Simulation summary

Ga4B4As6BiSb (space group Pm) | MGGAC | mean electron mass: 0.17 electron masses
AgCuIn₂S₄ (space group I4̄2m, #121), +3.38% shear strain between [001] and [110] | DFT-HSE06 | computed band gap: 1.20 eV
Mn2CP2O2 (space group C2/m) | r2SCAN+rVV10 (remark: doubtful: it includes the strain energy of another functional's geometry) | energy of formation: -0.61 eV per atom
Fe7Pt (space group Pmmm), on the lattice of Fe7Ni | DFT-r2SCAN | longitudinal speed of sound in a polycrystal: 5.954 km/s | transverse speed of sound in a polycrystal: 2.952 km/s | elastic Debye temperature: 435.3 K
Na₃CrH₆ (space group C2/m, #12) | DFT-HSE06 | mean electron mass: 0.66 electron masses
Ga3B4N4P3 (space group R3m) | DFT (LDA) | density of states within about 0.4 eV of the Fermi level: 0.094 states/eV per atom
UAuSb₂ (space group P4/nmm, #129), +3% biaxial strain in the (001) plane, other dimensions held | DFT-HSE06 | density of states within about 0.4 eV of the Fermi level: 0.491 states/eV per atom
SrCaCu2As2 (space group P-3m1), -0.75% uniaxial strain along [0001] | DFT-r2SCAN | energy relative to the unstrained cell: 0.314 meV/atom | uniaxial stress, positive in tension: -0.608 GPa
Na₂MnS₂ (space group Ibam, #72), on the lattice of Na2CoS2 | HISS (remark: doubtful: it relaxed to a cell whose proportions differ from the given one's by over 8%) | computed band gap: 3.32 eV
W3MoMn8 (space group P3m1) | MACE-MPA-0 (machine-learned potential) | volume: 12.6 Å³ per atom
Ba₂Ti₁₃O₂₂ (space group Cmce, #64) | DFT-PBEsol | volume: 10.8 Å³ per atom [experiment: volume 11.20 Å³/atom (diffraction)]
HfTaAl (space group P6₃/mmc, #194) | DFT-r2SCAN | density: 11.77 g/cm³ | mean distance to the nearest neighbour: 2.759 Å | lattice constant a: 4.747 Å | lattice constant c: 5.589 Å | mean distance from the Hf site to its 11 nearest neighbours: 2.934 Å
La₆SiPb₂ (space group Amm2, #38) | SevenNet-l3i5 (machine-learned potential) (remark: doubtful) | energy of formation: -0.54 eV per atom
anti-CdI2-type dititanium monoxide, -0.5% uniaxial strain along [0001] | DFT-PBEsol | density of states within about 0.2 eV of the Fermi level: 0.361 states/eV per atom | mean Fermi velocity: 3.690 10⁵ m/s | energy relative to the unstrained cell: 0.274 meV/atom | uniaxial stress, positive in tension: -1.459 GPa
lutetium oxide bromide (space group Pmmn, #59), on the lattice of ScOBr | r2SCAN+D3(BJ) | hole mass (harmonic mean over directions): 0.717 m_e
KCdCl₂Br (space group P4/mmm, #123) | DFT-PBEsol | volume: 29.0 Å³ per atom
C11H12FIN4O3 (space group P1) | vdW-DF3-opt1 | mean electron mass: 1.90 electron masses
mercuric telluride (space group P4₂/mnm, #136) | DFT-PBEsol | volume: 36.7 Å³ per atom [experiment: HgTe (F-43m): volume 33.85 Å³/atom (diffraction)]
TiFeBC (space group P4/nmm, #129) | MACE-MPA-0 (machine-learned potential) (remark: not the ground state) | lowest optical phonon at the zone centre (negative if imaginary): 124.5 cm⁻¹
CrCo₂Ir₂ZnGa₂ (space group P4mm, #99) | PBEsol+DMFT | largest lasting moment of a d shell in the paramagnet: 2.644 μB | largest instantaneous moment of a d shell: 3.057 μB
W₂B₃ (space group Imm2, #44) | DFT-r2SCAN | volume: 9.7 Å³ per atom
Sr₂La₂ZnW₂O₁₂ (space group R3̄, #148), on the lattice of Ba2La2ZnW2O12 | OFR2 | computed smallest direct gap: 3.287 eV
Zr2Si (space group P4/nmm) | PET-MAD-S 1.6 (machine-learned potential) | volume: 19.8 Å³ per atom [experiment: Zr2Si (I4/mcm): volume 19.29 Å³/atom (diffraction)]
MoFeIrGe (space group F4̄3m, #216) | rSCAN (remark: not the ground state) | energy of formation: -0.09 eV per atom